Calculated properties

HSE run on 4H-SiC (space group P63mc), (10-10) surface, 5.4 Å film, hydrogen-capped finished: calculated direct band gap = 4.217 eV; vs experimental value: bulk SiC (cubic, F-43m): smallest direct gap 6.0 eV (300 K)
GGA-PBE run on MgCdZn₂O₄(11-20) slab (space group P3m1), film thickness 5.0 Å finished: calculated direct band gap = 1.596 eV
HSE run on rutile hafnium dioxide(0 0 1) slab, film thickness 8.0 Å finished: calculated direct band gap = 4.629 eV; vs experimental value: bulk HfO2 (monoclinic, P21/c): smallest direct gap 5.61 eV (powder, 300 K, diffuse reflectance)
GGA-PBE run on MgZn₂O₃(0 1 0) slab (space group Imm2), film thickness 19.4 Å finished: calculated direct band gap = 1.619 eV; vs experimental value: MgZn2O3 (alloy, P63mc): band gap 3.99 eV (film, optical transmission)
HSE06@PBE run on HfZrO4 (space group Pmmn), (010) surface, 7.1 Å film finished: calculated direct band gap = 5.518 eV
rVV10 run on WMoTe₄ (space group Pmma), freestanding sheet, 3-layer slab finished: calculated direct band gap = 0.922 eV
HSE run on ScInN2 (space group P4/mmm), (110) surface, 9.2 Å film finished: calculated direct band gap = 1.397 eV
B3LYP run on In₃P₂As(11-20) slab (space group P3m1), film thickness 4.3 Å finished: calculated direct band gap = 2.732 eV
WC run on Zn₄Se₂TeS(1 0 0) slab (space group I-42m), film thickness 11.4 Å finished: calculated direct band gap = 0.824 eV
GGA-PBEsol run on scandium(III) oxide (Sc₂O₃) (space group R-3c), (0001) face, film thickness 7.1 Å finished: calculated direct band gap = 4.972 eV; vs experimental value: bulk Sc2O3 (Ia-3): band gap 5.7 eV
HSE run on H-LaBO3 (space group P21/m) finished: calculated direct band gap = 6.436 eV
PBE0@PBE run on gallium monosulfide (GaS) (space group R3m), freestanding sheet, 4-layer slab finished: calculated direct band gap = 3.293 eV; vs experimental value: bulk GaS (P63/mmc): smallest direct gap 2.92 eV (modulated reflectance at room temperature)
PBE+D3(BJ) run on MgZnTe₂ (space group P3m1) finished: calculated direct band gap = 1.364 eV
LDA run on zinc-blende AlP (space group F-43m), (110) surface, 3.9 Å film finished: calculated direct band gap = 2.406 eV; vs experimental value: bulk AlP (zincblende, F-43m): smallest direct gap 3.63 eV (4 K, optical)
HSE06@PBE run on K2MgCl4 (space group I4/mmm), (100) surface, 12.3 Å film finished: calculated direct band gap = 6.090 eV
HSE06@PBE run on Bi2InSbS6 (space group Cm), sheet, 1 layer finished: calculated direct band gap = 2.243 eV